HSE predicts that CaFO (C2/m) (under biaxial strain of +3.6% in the (001) plane, other dimensions fixed) has a theoretical smallest direct gap of 5.998 eV and a mean in-plane stress σ_∥ (positive = tensile) of 6.103 GPa.
HSE gives BaGe₂Te₃ (P3̄m1) a theoretical smallest direct gap of 1.417 eV and a directionally averaged hole effective mass (harmonic mean) of 2.036 mₑ.
HSE12+SOC gives stannite Cu2HgGeS4 (I-42m) a theoretical smallest direct gap of 1.607 eV. In the lab, Cu2HgGeS4 (high-temperature orthorhombic, Pmn21) shows a band gap of 1.6 eV.
GW (G₀W₀@HSE06) gives As₃LiO₈ (C2/m) a theoretical smallest direct gap of 4.631 eV.
HSE predicts that ordered Ba₀.₇₅Ca₀.₂₅Se (P4/mmm) has a theoretical smallest direct gap of 2.776 eV, an isotropic shear modulus μ (Hill approximation) of 24.03 GPa, a VRH Young's modulus of 60.10 GPa, a single-crystal elastic constant C11 of 69.70 GPa, a single-crystal elastic constant C12 of 34.42 GPa and a single-crystal elastic constant C13 of 15.72 GPa.
r2SCAN+rVV10 predicts that C₆H₁₄Fe₂N₄O₄S₂ (P1̄) has a theoretical smallest direct gap of 1.697 eV.
HSE gives baddeleyite-type titanium(IV) oxide ([010] axis strained uniaxially by +3%) a theoretical smallest direct gap of 3.929 eV, a directionally averaged hole effective mass (harmonic mean) of 0.993 mₑ, a total energy per atom referenced to zero strain of 7.891 meV atom⁻¹ and a uniaxial stress σ (positive in tension) of 9.004 GPa. When unstrained TiO2 (anatase, I41/amd) is measured, the smallest direct gap is 3.5 eV and the hole mass is 0.8 m_e.
HSE gives ordered Mg₀.₂₅Cd₀.₂₅Zn₀.₅Te₀.₂₅Se₀.₇₅ (Pm) a theoretical smallest direct gap of 1.303 eV.
rev-vdW-DF2 predicts that Sc3SbSTe5 (R3m) (remark: doubtful: the gap is so narrow that the bands may be crossed or inverted) has a theoretical smallest direct gap of 0.512 eV.
revM11 gives Cs₂Cu₂Te₄Zr (C222) a theoretical smallest direct gap of 6.760 eV.
vdW-DF2 gives carbon ditelluride (P4₂/mnm) (at 3 gigapascals) a theoretical smallest direct gap of 0.612 eV.
evGW@r2SCAN gives β-lithium orthophosphate ([100] axis strained uniaxially by -2%) a theoretical smallest direct gap of 10.32 eV. Experimentally, unstrained Li3PO4 (Pnma) has an optical gap of 8.37 eV (single crystal, 78 K, optical absorption edge at K = 100 cm-1).
evGW0@r2SCAN predicts that BaNaSe₃Y (Cmcm) (same cell size and shape as BaYAgSe₃) has a theoretical smallest direct gap of 3.068 eV.
HSE gives lutetium sesquioxide (Cmcm) a theoretical smallest direct gap of 4.386 eV. In experiments on Lu2O3 (cubic, Ia-3), the band gap is 5.8 eV.
HSE predicts that HNa₂PSe₄ (P1) (same cell size and shape as Cu₂HPSe₄) has a theoretical smallest direct gap of 2.630 eV.
optB88-vdW predicts that C₃H₅I₅NNb (Pna2₁) has a theoretical smallest direct gap of 0.972 eV.
HSE12s gives indium antimonate (Cmmm) (same cell size and shape as BiSbO₄) a theoretical smallest direct gap of 1.402 eV.
GGA-PBEsol predicts that S₆Sr₃W (C2/m) has a theoretical smallest direct gap of 0.397 eV.
GGA-PBEsol predicts that 4H-zinc monosulfide (P6₃mc) (+0.5% equibiaxial strain in (112̄0)) has a theoretical smallest direct gap of 2.064 eV. As measured, unstrained ZnS (4H, P63mc) has a band gap of 3.85 eV.
rev-vdW-DF2 gives SrCaSb4O8 (Cm) a theoretical smallest direct gap of 2.958 eV.
PBEsol+D3(BJ) predicts that Ga3Al5PAs7 (Pm) (on the lattice of In3Al5PAs7) has a theoretical smallest direct gap of 0.730 eV.
HSE predicts that Hg2GaAlCl4 (Cm) has a theoretical smallest direct gap of 1.534 eV and a directionally averaged hole effective mass (harmonic mean) of 0.169 mₑ.
HSE predicts that C₂SiZr (Pmc2₁) has a theoretical smallest direct gap of 0.855 eV.
DD-r2SCANH gives B2 caesium bromide a theoretical smallest direct gap of 7.130 eV. When it is measured, the band gap is 7.18 eV.